- Ag8 Lu1 Na1 Sb4 in #12: GGA-PBE volume 21.9 Å³ per atom
- Ti2WC3 in I4/mmm: AM05 (remark: doubtful: it includes the strain energy of another functional's geometry) formation energy -0.60 eV per atom
- Br1 Cs2 F1 in #123: GGA-PBE (remark: without LO-TO splitting) highest zone-center phonon 132 cm⁻¹
- Hf2VTaSi4 in Pmmm: WC calculated band gap 0.00 eV
- nitratine (sodium nitrate): HSEsol calculated smallest direct gap 5.261 eV
- Au1 Li1 Te4 in #13: PET-MAD-S 1.6 (machine-learned potential) bulk modulus 21 GPa
- filled skutterudite CaOs4Sb12 in #204: PBEsol+U density of states within about 0.4 eV of the Fermi level 0.526 states/eV per atom
- C6 Hf1 Si5 in #156: r²SCAN calculated band gap 1.30 eV
- Bi1 Nb1 O6 Pb2 in #25, P = 6 GPa: mBJ hole mass (harmonic mean over directions) 0.663 m_e
- Co2 Ni1 Pt1 in #12: MACE-MPA-0 (machine-learned potential) shear modulus (Hill average) 101.8 GPa, Young's modulus (Hill average) 264.0 GPa, Poisson's ratio (Hill average) 0.296, longitudinal speed of sound in a polycrystal 5.315 km/s, transverse speed of sound in a polycrystal 2.860 km/s, elastic Debye temperature 410.8 K
- Ag in Fm-3m: PET-OMAD-S (machine-learned potential) volume 16.6 Å³ per atom; vs experiment: volume = 17.06 Å³/atom (diffraction)
- Mn1 O7 Sb2 Zn1 in #5, [010] axis strained by +1.6%, remaining dimensions unchanged: r²SCAN calculated band gap 0.47 eV